{"compound": "AuAlSeS", "space_group": "Pma2", "method": "HSE06+D3", "V/N [Å³ per atom]": 24.3}
{"compound": "tetragonal rubidium magnesium chloride (Rb2MgCl4)", "space_group": "I4/mmm", "method": "MACE-MPA-0 (machine-learned potential)", "formation energy [eV atom⁻¹]": -2.05}
{"compound": "B19 IrMo", "space_group": "Pmma", "method": "GGA-PBEsol", "V/N [Å³ per atom]": 14.5, "experiment": "volume 14.64 Å³/atom (diffraction)"}
{"compound": "hexagonal platinum dioxide", "space_group": "P63mc", "system": "(0001) biaxial strain, ε = +1%", "method": "rev-vdW-DF2", "calculated direct band gap [eV]": 1.813}
{"compound": "Ca2HgZnSe4", "space_group": "R3m", "system": "on the lattice of Ca2HgZnS4", "method": "DFT-LDA", "calculated direct band gap [eV]": 1.046}
{"compound": "orthorhombic Cd2S3SeZn2", "space_group": "Amm2", "method": "PET-OMAD-S (machine-learned potential)", "bulk elastic modulus [GPa]": 65}
{"compound": "cubic potassium titanium ruthenium carbide (K2TiRuC6)", "space_group": "Fm-3m", "method": "HSE", "lowest zone-centre optic mode frequency (negative when imaginary) [cm-1]": -226.6}
{"compound": "orthorhombic calcium disulfide", "space_group": "Immm", "method": "DFT-LDA", "V/N [Å³ per atom]": 21.8}